First-principles data

Ta$_{2}$WOs [Fm$\bar{3}$m] by GGA-PBEsol => density of states within about 0.2 eV of the Fermi level 0.273 states/eV per atom, mean Fermi velocity 4.884 10⁵ m/s
MnRhNiSi [F$\bar{4}$3m] by GGA-PBE => density of states within about 0.2 eV of the Fermi level 0.781 states/eV per atom, mean Fermi velocity 3.566 10⁵ m/s, spin polarisation near the Fermi level -33.31 %, largest spin moment on one atom 3.378 μB
CsCl-type RuSi [Pm$\bar{3}$m] by DFT-LDA (remark: doubtful) => density of states within about 0.2 eV of the Fermi level 0.128 states/eV per atom
1T-FeCl$_{2}$ [P$\bar{3}$m1], started as C2/m by r2SCAN+rVV10 => density of states within about 0.2 eV of the Fermi level 0.698 states/eV per atom, mean Fermi velocity 1.665 10⁵ m/s, spin polarisation near the Fermi level -100 %, largest spin moment on one atom 3.608 μB; vs observed: FeCl2 (R-3m): ordered moment = 4.5 μB (for Fe, neutron diffraction)